First-principles data

cubic Ni2MnO3 (Fm-3m); HSE06; cell volume per atom 9.7 Å³ per atom
monoclinic K3Na2Ag3Sn4O12 (C2/m); r2SCAN; cell volume per atom 14.2 Å³ per atom
triclinic SbB3N3F3 (P1); r2SCAN+rVV10; cell volume per atom 12.5 Å³ per atom
stillwellite-type BaBAsO5; r2SCAN; cell volume per atom 13.8 Å³ per atom [measured: BaBAsO5 (P31): volume = 13.54 Å³/atom (diffraction)]
tetragonal ordered MgTe0.5Se0.5 (I-42d); r2SCAN+rVV10; cell volume per atom 29.5 Å³ per atom
SrPtO3 (Pnma); r2SCAN+rVV10; cell volume per atom 13.7 Å³ per atom
monoclinic LaScW2N6 (C2/c); HSE06; cell volume per atom 14.4 Å³ per atom
orthorhombic CsBa2La4Al3Ti2Ta2O22 (Cmcm); r2SCAN; cell volume per atom 13.2 Å³ per atom
hexagonal AcPdTl (P63/mmc); r2SCAN; cell volume per atom 27.4 Å³ per atom
rhombohedral Y3NiPd (R3); r2SCAN; cell volume per atom 23.6 Å³ per atom
monoclinic W3SeS5 (Cc); r2SCAN+rVV10; cell volume per atom 18.6 Å³ per atom
tetragonal W17GaP2 (P4/mmm); r2SCAN; cell volume per atom 16.4 Å³ per atom
Ti3Te2S4 (P-3m1); r2SCAN+rVV10; cell volume per atom 21.6 Å³ per atom
cubic ScMo2 (Fd-3m); r2SCAN; cell volume per atom 18.1 Å³ per atom
tetragonal Ba5Pt2Ga2O5 (I4/mmm); r2SCAN; cell volume per atom 20.3 Å³ per atom
rhombohedral CaNi(CO3)2 (R-3); r2SCAN+U+rVV10; cell volume per atom 10.4 Å³ per atom